UNbC2 [#166] by r2SCAN => bulk elastic modulus 217 GPa
Zr4ReO3(PO4)(P2O7)3 [#1] by HSE06 => calculated E_gap 2.85 eV
Dy3Sb2Se [#71], (010) surface plane by r²SCAN+rVV10 => E_surf 0.75 J/m2
ThFeCo4 [#187], (10-10) surface plane by the study of a molecule's splitting in DFT (r²SCAN, on a path from the gas that only a learned potential relaxed) (remark: on the ThCo side of (10−10)) => ΔE‡_diss from H2(g) (r²SCAN) 0 eV
BiScO3 [#15], (111) surface plane by band alignment (HSE06, as a correction to r²SCAN) => barrier height for electron injection from GaN (HSE06) 1.17 eV, hole barrier height Φh from GaN (HSE06) -0.37 eV, limiting band-offset barrier for carriers from GaN at the most stable face (HSE06) -0.37 eV
Ca6Cu2Sn7 [C2/m] by r2SCAN => modulus of elasticity in shear 31 GPa, modulus of elasticity in tension 76 GPa
TiZn4 [#166] by r2SCAN => magnetic moment per atom 0.00 μB per atom
rock-salt GaN [Fm-3m], start: r²SCAN by G₀W₀@r²SCAN => minimum direct band gap Eg (G0W0 on r2SCAN) 4.33 eV, r2SCAN-based G0W0 direct–fundamental gap difference 2.30 eV [experiment: GaN (2H, P63mc): band gap 3.4 eV]
Cu2MgIn2S5 [I-42d] by r²SCAN+rVV10 => cell volume per atom 21.2 Å³ per atom
PtGa15Sn8O32 [#1] by r2SCAN => E_f -1.72 eV per atom
Pd3Se4 [#63] by r2SCAN => ρ_calc 6.06 g/cc, ΔE vs. competing phases 56 meV atom⁻¹, E_coh 3.51 eV per atom
Co28Al [#217], dilute Li solute by r2SCAN => solution energy of Li relative to its pure element 0.18 eV, dissolution energy of lithium at saturation 0.18 eV, relaxation volume of the Li solute -0.6 Å3
CuAlTeS [#9], (20-1) surface plane by r²SCAN+rVV10 => E_surf 0.60 J/m2
TlNi3Se3 [#148] by r2SCAN => magnetic moment per atom 0.00 μB per atom
SrGe3 [#194] by r2SCAN => bulk elastic modulus 36 GPa
Ag8Cd16Al7SbS32 [I-42m] by HSEsol => calculated E_gap 1.45 eV
Y2HfN3 [Immm], interstitial S by r2SCAN (remark: with one N atom pushed out of its site) => ΔV_rel(S_i) 26.6 Å3
TiIrZn2 [#59] by r2SCAN => bulk elastic modulus 167 GPa
Sr6GeO8 [#225] by HSE06 => calculated E_gap 3.18 eV
ordered Ga0.5Al0.5Sb [#160] by HISS => calculated HISS band gap 1.26 eV, offset of the lowest direct gap above the band gap calculated with HISS 0.00 eV
MnTiO3 [R3c] by r²SCAN+U+rVV10 => cell volume per atom 10.7 Å³ per atom [experiment: MnTiO3 (R-3): volume 10.89 Å³/atom (diffraction)]
Zr3WN6 [Cmc21] by r2SCAN (remark: without LO-TO splitting) => highest optical phonon frequency at Γ 943 cm-1
Au5InSi [P4/mmm], (101) surface by r2SCAN => E_surf 0.67 J/m2
PrRhI [#164] by r²SCAN+rVV10 => modulus of elasticity in shear 16 GPa, modulus of elasticity in tension 42 GPa
TlSeS2 [#1] by r²SCAN+rVV10 => calculated E_gap 0.84 eV
AgCuHgGeTe4 [#82] by r²SCAN+rVV10 => cell volume per atom 29.8 Å³ per atom
RbClF [#139] by r²SCAN+rVV10 => ρ_calc 3.22 g/cc, ΔE vs. competing phases -24 meV atom⁻¹, E_coh 3.05 eV per atom
β-Si3N4 by the study of doping limits (r²SCAN, against HSE06's band edges) => n-type Fermi-level limit below EC 0.48 eV, p-type doping limit above the VBM -1.00 eV
CsYCdSe3 [#63], neutral selenium vacancy by r²SCAN+rVV10 => change in net spin moment caused by a single vacancy 0.00 Bohr magnetons
Li2SbF5 [#8], (010) surface plane by r2SCAN => E_surf 0.39 J/m2
spinel ZnFe2O4 by r2SCAN => modulus of elasticity in shear 71 GPa, modulus of elasticity in tension 188 GPa [experiment: shear modulus 62.5 GPa (single crystal, Hill average of ultrasonic elastic constants of Watanabe et al.)]
Sc2OSe2 [C2/m], (010) surface by G₀W₀@r²SCAN, with the vacuum from r²SCAN (remark: about 1.2 eV more on a face of like energy) => quasiparticle ionisation energy (IE) from G_0W_0 5.77 eV, G0W0 electron affinity 3.23 eV